At the optB88-vdW level, CuSO4 in Pnma shows a lattice constant a of 8.464 Å, a lattice constant b of 6.683 Å and a lattice constant c of 4.901 Å. When it is measured, a = 8.396, b = 6.676, c = 4.827 Å (100 K, diffraction, on the paper's own axes).
At the vdW-DF3-opt2 level, alpha-GaAgO<sub>2</sub> in R-3m, #166 shows a lattice constant a of 3.007 Å and a lattice constant c of 18.659 Å. Measurements on it find a = 2.991, c = 18.555 Å (3-layer polytype, powder XRD).
At the revPBE+D3 level, CePt in Cmcm shows a lattice constant a of 3.759 Å, a lattice constant b of 10.892 Å and a lattice constant c of 4.374 Å. Measurements on CePt (Cmcm) find a = 3.884, b = 10.845, c = 4.516 Å (diffraction, on the paper's own axes).
At the optB86b-vdW level, NiLuSi<sub>3</sub> in Cmmm, #65 shows a lattice constant a of 3.884 Å, a lattice constant b of 20.816 Å and a lattice constant c of 3.883 Å.